First-principles data

Calculations on ordered W0.5Mo0.5O2 (Pnc2) with PBEsol yield a formation energy of -2.02 eV/atom. Calculations on ordered InP0.8As0.2 (R3m) with PBEsol yield a formation energy of -0.20 eV/atom. With TPSS, we obtain for ThAu2Al2 (P4/nmm) a formation energy of -0.70 eV/atom. With PBEsol, we obtain for Ge3Sb4 (I-43d) (remark: doubtful) a formation energy of 0.20 eV/atom. With PBEsol, we obtain for Ni4NbZrSi4 (Cmmm) a formation energy of -0.77 eV/atom. Calculations on Cd4ZnSe5 (Imm2) with PET-MAD-S 1.6 (machine-learned potential) yield a formation energy of -0.78 eV/atom. Calculations on CaLi2ZrS4 (Pc) with PBEsol yield a formation energy of -1.65 eV/atom. With optB88-vdW, we obtain for LuHgAlC2 (P-4m2) (remark: doubtful: it includes the strain energy of another functional's geometry) a formation energy of 0.59 eV/atom. With vdW-DF-C09, we obtain for ordered Cd0.5Zn0.5Te (R-3m) (remark: doubtful: it includes the strain energy of another functional's geometry) a formation energy of -0.17 eV/atom. With PW91, we obtain for TiSiO4 (Cmmm) a formation energy of -2.77 eV/atom. Calculations on GaAl3O6 (R32) (R32 order with 50% unlike pairs) with PBE yield a formation energy of -2.67 eV/atom. Calculations on InAuN2 (R-3m) with LDA (remark: doubtful: it includes the strain energy of another functional's geometry) yield a formation energy of 0.59 eV/atom. With r²SCAN, we obtain for FeCo7 (Pmm2) (remark: doubtful: it includes the strain energy of another functional's geometry) a formation energy of 0.02 eV/atom. With BLYP, we obtain for KNbO3 (P4mm) (remark: doubtful: it includes the strain energy of another functional's geometry) a formation energy of -2.55 eV/atom. Experimentally, KNbO3 (orthorhombic perovskite, Amm2) has a formation enthalpy of -1336 kJ/mol (powder, 298 K, oxide melt solution calorimetry with thermochemical cycle). With PBE+U, we obtain for Ba3VO4F (I4/mcm) a formation energy of -3.05 eV/atom. With r²SCAN, we obtain for orthorhombic FeS2 (remark: doubtful: it includes the strain energy of another functional's geometry) a formation energy of -0.51 eV/atom. In the lab, FeS2 (Pnnm) shows a formation enthalpy of -169.4 kJ/mol (marcasite, 298 K).